First-principles data

- Tl₂O (No. 166): SCAN V/N 23 Å3/atom; vs observed: volume 22.51 Å³/atom (diffraction)
- KPb2Cl5 (P21/c): PBEsol (remark: it relaxed far from the starting structure) V/N 27 Å3/atom; vs observed: volume 27.44 Å³/atom (diffraction)
- SmCsGeSe₄ (No. 19): BEEF-vdW V/N 34 Å3/atom; vs observed: volume 31.04 Å³/atom (298 K, diffraction)
- Zn₂CaN₂ (No. 164): revPBE V/N 13 Å3/atom
- Ba2InSbSe5 (Cmc21): PBE0 V/N 30 Å3/atom; vs observed: volume 29.56 Å³/atom (153 K, diffraction)
- Cd₃Cs₂Te₄ (No. 72): LAK V/N 41 Å3/atom; vs observed: volume 37.08 Å³/atom (diffraction)
- magnetite (Fe₃O₄) (No. 227): revPBE+D3 (remark: D3 may have made this false) V/N 10 Å3/atom; vs observed: volume 10.58 Å³/atom (293 K, diffraction)
- C15 TaV2 (Fd-3m): B3LYP V/N 15 Å3/atom; vs observed: volume 15.29 Å³/atom (diffraction)
- tetragonal spinel Mn₂ZnO₄: vdW-DF3-opt2 V/N 11 Å3/atom; vs observed: volume 10.80 Å³/atom (diffraction)
- sinoite (Si₂ON₂): PBEsol, at 300 K with vibrations, on the crystal relaxed again in that V/N 12 Å3/atom; vs observed: volume 11.70 Å³/atom (diffraction)
- LuNiSi3 (Cmmm): LDA V/N 15 Å3/atom
- β-BeI₂: MACE-MPA-0 (a learned potential that was trained on PBE), at its own relaxed structure and not DFT's V/N 40 Å3/atom; vs observed: volume 33.01 Å³/atom (diffraction)